Simulation summary

When VOF [P41212] is calculated with r2SCAN+rVV10, the maximum site-projected spin moment is 1.932 Bohr magnetons.
We ran HSE06 on Ba4CrCuF12 [C2/m] and found that its maximum site-projected spin moment is 2.864 Bohr magnetons.
When wolframite NiWO4 (uniaxial strain ε = +4.5% along [010]) is calculated with PBEsol+SOC, the maximum site-projected spin moment is 1.547 Bohr magnetons and the largest absolute orbital contribution to an atom's magnetic moment is 0.162 Bohr magnetons. Experimentally, NiWO4 (P2/c) has an ordered moment of 2.25 μB (for Ni, by neutron diffraction, on a single crystal).
We ran optB88-vdW on FeTi2S4 [Fd-3m] (at 6 GPa) and found that its maximum site-projected spin moment is 2.553 Bohr magnetons.
When Tl3MnCl5 [I4/mcm] is calculated with PBEsol+SOC, the maximum site-projected spin moment is 4.311 Bohr magnetons and the largest absolute orbital contribution to an atom's magnetic moment is 0.004 Bohr magnetons.
We ran HSE06 on Ti3Au2In [P4/mmm] (at 4 GPa) (remark: doubtful) and found that its maximum site-projected spin moment is 0.848 Bohr magnetons.
When UNCl [P4/nmm] is calculated with vdW-DF2, the maximum site-projected spin moment is 1.988 Bohr magnetons.
When HfVSn3S10 [P3m1] is calculated with r2SCAN+D3(BJ), the maximum site-projected spin moment is 1.439 Bohr magnetons.
We ran mBJ on PbMn2F6 [P-31m] and found that its maximum site-projected spin moment is 4.637 Bohr magnetons.
When LiMnPO [Pmma] is calculated with HSE06, the maximum site-projected spin moment is 3.212 Bohr magnetons.
When C12H11Cl3CoN6 [P-1] (at 0.5 GPa) is calculated with rVV10, the maximum site-projected spin moment is 2.342 Bohr magnetons.
We ran PBEsol on CsGdO2 [P6_3/mmc] (+4.5% (0001) biaxial strain) and found that its maximum site-projected spin moment is 6.772 Bohr magnetons, its strain energy Es is 45.31 meV/atom and its mean in-plane normal stress in the tension-positive convention is 8.286 GPa.
We ran PBEsol+SOC on ordered NdIn0.5Ga0.5 [P4/mmm] and found that its maximum site-projected spin moment is 3.143 Bohr magnetons and its largest absolute orbital contribution to an atom's magnetic moment is 1.855 Bohr magnetons.
We ran AM05 on Mn2NiZnC [P4/mmm] (spin-parallel state) and found that its maximum site-projected spin moment is 1.763 Bohr magnetons.
When FeO2Cl [C2/m] is calculated with r²SCAN, the maximum site-projected spin moment is 3.991 Bohr magnetons.
When MgVSe2 [C2/m] is calculated with LDA+U (remark: doubtful: differences from other cells or methods may come from unequal k-meshes, smearings or other settings), the maximum site-projected spin moment is 2.555 Bohr magnetons.
We ran HSE03 on VZr3Se5Te3 [P3m1] (cell parameters taken from VPt3Se5Te3) and found that its maximum site-projected spin moment is 1.931 Bohr magnetons.
We ran HSE06+D3(BJ) on HfVTi3S10 [P3m1] and found that its maximum site-projected spin moment is 1.260 Bohr magnetons.
When Sc5MnPd4 [P4/mmm] (ferromagnetic (110) planes stacked antiferromagnetically) is calculated with PBEsol (remark: doubtful), the maximum site-projected spin moment is 0.772 Bohr magnetons and the ΔE vs. FM start is 79.07 meV per Mn atom.
When Pd9NiAg2 [P4/mmm] (-1% biaxial strain in the (001) plane) is calculated with PBEsol (remark: doubtful: the k-mesh, or the interpolation on it, may be too coarse), the maximum site-projected spin moment is 0.797 Bohr magnetons.
When VInSbF6 [P3] (spins up-up-down) is calculated with HSE06, the maximum site-projected spin moment is 2.692 Bohr magnetons and the total energy difference ΔE relative to the FM-initialised state is -0.220 meV per V atom.
When Sr3RuO6 [C2/m] is calculated with HSE06, the maximum site-projected spin moment is 1.452 Bohr magnetons.
When Re2Pt2Se5Te3 [P3m1] is calculated with rMS-RPBEl (remark: doubtful), the maximum site-projected spin moment is 1.775 Bohr magnetons.
We ran HSE06 on PrVOSe2 [C2/m] and found that its maximum site-projected spin moment is 1.914 Bohr magnetons.
We ran r²SCAN on CsKMoOF5 [Imm2] and found that its maximum site-projected spin moment is 0.896 Bohr magnetons.
We ran HSE06 on VHf2SeS5 [Cm] (at 2 GPa) and found that its maximum site-projected spin moment is 1.095 Bohr magnetons.
We ran LDA on Na2ReF6 [P-3m1] and found that its maximum site-projected spin moment is 2.414 Bohr magnetons.
We ran HISS on La2CrAlO6 [P4/mmm] (remark: not the ground state) and found that its maximum site-projected spin moment is 2.523 Bohr magnetons.
We ran PBEsol on MnAg2Sn [Fm-3m] (cell parameters taken from MnPd2Sn) and found that its maximum site-projected spin moment is 3.673 Bohr magnetons.
When NiRhF6 [P-31c] is calculated with HSE06, the maximum site-projected spin moment is 1.790 Bohr magnetons.
When MnCl2 [P21] (on the lattice of CrCl2) is calculated with HISS, the maximum site-projected spin moment is 4.627 Bohr magnetons.
When Sr2UCu2S5 [C2/m] (uniaxial strain ε = +1% along [001]) is calculated with r²SCAN, the maximum site-projected spin moment is 2.086 Bohr magnetons.